First-principles data

Within r²SCAN, Bi2Mg3 (P42/nmc) is found to have a bulk modulus of 35 GPa. In experiments on Bi2Mg3 (P-3m1), the bulk modulus is 38.4 GPa (resonant ultrasound spectroscopy). AlCr6Si2B6 (Cmmm) was studied in PBEsol, where its bulk modulus equals 273 GPa. GaLiGeO4 (P4122) was studied in r²SCAN, where its bulk modulus equals 171 GPa. Within r²SCAN, Nb2MoB6 (R-3m) is found to have a bulk modulus of 298 GPa. Within r2SCAN+rVV10, ScCuTe2 (P-3m1) (NM calculation) is found to have a bulk modulus of 68 GPa. Within r²SCAN, InI3 (P-3) is found to have a bulk modulus of 14 GPa. LiLu2CH3 (P63/mmc) was studied in r²SCAN, where its bulk modulus equals 73 GPa. β-V2O5 was studied in r2SCAN+U+rVV10, where its bulk modulus equals 66 GPa. Experiment gives V2O5 (Pmmn) a bulk modulus of 50 GPa. Sn2GaGe2 (I41/amd) was studied in r2SCAN+rVV10, where its bulk modulus equals 55 GPa. Hf3RhO (Cmcm) was studied in PBEsol, where its bulk modulus equals 185 GPa. Ir8MgSc4Lu3 (P4/mmm) was studied in r²SCAN, where its bulk modulus equals 170 GPa. Cu8CaK22O16 (C2) was studied in r2SCAN+U, where its bulk modulus equals 31 GPa. V2Al4O11 (P321) was studied in r2SCAN+D4, where its bulk modulus equals 71 GPa. Within r²SCAN, Li3Pt4Al (Im-3m) is found to have a bulk modulus of 147 GPa. Within r2SCAN+rVV10, Ge2SbAs3 (P3m1) is found to have a bulk modulus of 29 GPa. BeZn3Se4 (P-4m2) was studied in r²SCAN, where its bulk modulus equals 69 GPa.